Calculated properties

| crystal | symmetry | system | theory | remark | computed band gap [eV] | experiment |
|---|---|---|---|---|---|---|
| Ru2As3Bi | Pm | - | hybrid DFT (HSE06) | - | 0.45 | - |
| monoclinic O7 Pb1 Si2 Zr1 | C2 | lattice parameters set to CaZrSi2O7 values | optB86b-vdW | - | 3.80 | - |
| monoclinic lanthanum silver gold oxide La6AgAuO12 | C2/m | - | hybrid DFT (HSE06) | - | 2.65 | - |
| tetragonal Ti-Mn-Rh compound TiMnRh2 | P4/mmm | - | DFT (PBEsol) | not the ground state | 0.00 | - |
| PtSbS | P213 | at 6 GPa | hybrid DFT (HSE06) | - | 0.00 | PtSbS (P213) at ambient pressure: band gap 0 eV (a metal, no gap) |
| tetragonal Ag2 Mg1 O4 Si1 | I-4 | 4 GPa | hybrid DFT (HSE06) | - | 2.38 | - |
| tetragonal Cd1 La2 O2 P2 Zn1 | P-4m2 | lattice parameters set to La2CdZnAs2O2 values | hybrid DFT (HSE06) | - | 1.85 | - |
| MnRh2In | P4/mmm | +1% biaxial strain in the (001) plane | rMS-RPBEl | - | 0.00 | - |
| tetragonal ordered CaSe0.8Te0.2 | I4/m | - | DFT (LDA) | - | 1.75 | - |
| Si | Ia-3 | - | HSEsol | - | 0.00 | band gap 0.03 eV (BC8, direct) |
| triclinic C4H9NO2Se | P-1 | - | HSE06+D3 | - | 5.13 | - |
| monoclinic Cl4 H2 Si2 | P21/c | 2 GPa | HISS | - | 6.35 | - |
| orthorhombic ordered Ti3Te0.5S0.5 | Amm2 | Amm2 ordered phase, 0% dissimilar pairs | HISS+SOC | - | 0.00 | - |
| CeY3Rh4P4 | C2 | +2% biaxial strain in the (001) plane, other dimensions held | hybrid DFT (HSE06) | - | 0.00 | - |
| trigonal indium thallium fluoride InTlF6 | P3 | - | DFT (r2SCAN) | doubtful: it relaxed to a cell whose proportions differ from the given one's by over 8% | 3.24 | - |
| triclinic Al1 Sb2 Se1 | P-1 | lattice parameters set to InSb2Se values | HSE12s | - | 0.92 | - |
| orthorhombic Se1 Te1 Zr1 | I212121 | +0.5% [010] uniaxial strain | M06-2X | - | 3.79 | - |
| tetragonal gallium hydride Ga5H9 | I4mm | - | r2SCAN+D3(BJ) | - | 2.74 | - |
| rhombohedral B2 Ga1 In2 N5 | R3m | - | hybrid DFT (HSE06) | - | 1.58 | - |
| trigonal Rh-Au compound Rh7Au2 | P-31m | - | HSE12s | - | 0.00 | - |
| cinnabar cadmium telluride | P3121 | [11-20], [0001] shear strain component = +3.6% | HSE12s | - | 1.11 | unstrained CdTe (F-43m): band gap 1.47 eV (direct) |
| CdZn3O4 | R-3m | - | LDA (VWN) | - | 0.30 | CdZn3O4 (alloy, P63mc): band gap 2.46 eV (film, near-band-edge luminescence) |
| rhombohedral Ga2 Se2 Te1 | R3m | - | DFT (LDA) | - | 0.00 | - |
| orthorhombic As1 In4 P1 Sb2 | Aem2 | - | DFT (r2SCAN) | doubtful: the gap is so narrow that the bands may be crossed or inverted | 0.04 | - |